{"compound": "hexagonal SnNi3", "system": "uniaxial strain ε = -2% along [0001]", "method": "PBEsol", "mean atomic volume [Å^3/atom]": 12.3, "lab value": "unstrained SnNi3 (P63/mmc): volume 12.89 Å³/atom (diffraction)"}
{"compound": "Mo5WN3", "space_group": "P3m1, trigonal", "method": "r2SCAN", "mean atomic volume [Å^3/atom]": 12.0}
{"compound": "BiCuCa", "space_group": "F-43m, cubic", "method": "PBEsol+D3", "calculated band-gap energy [eV]": 0.00}
{"compound": "LaGeTeO6", "space_group": "P312, trigonal", "method": "r2SCAN+rVV10", "remark": "doubtful: it includes the strain energy of another functional's geometry", "ΔHf [eV/atom]": -2.13}
{"compound": "Ni2RuSi4", "space_group": "R-3m, rhombohedral", "method": "MACE-MPA-0 (machine-learned potential)", "C11 [GPa]": 145.6, "C12 [GPa]": 147.8, "C13 [GPa]": 127.2, "C33 [GPa]": 314.0, "C44 [GPa]": 93.72}
{"compound": "Ru2ReY2", "space_group": "Immm, orthorhombic", "method": "r2SCAN", "mean atomic volume [Å^3/atom]": 20.2}
{"compound": "In2Rh4HfSi", "space_group": "P4/mmm, tetragonal", "system": "biaxially strained by -1% in the (001) plane", "method": "PBEsol", "electronic DOS in a window of about ±0.2 eV centered on the Fermi energy [states/eV per atom]": 0.458, "E_strain [meV atom⁻¹]": 1.982, "mean in-plane stress σ∥ (positive = tensile) [GPa]": -1.995}
{"compound": "MgSnN2O8", "space_group": "C2/m", "method": "SCAN", "calculated minimum direct band gap [eV]": 2.907}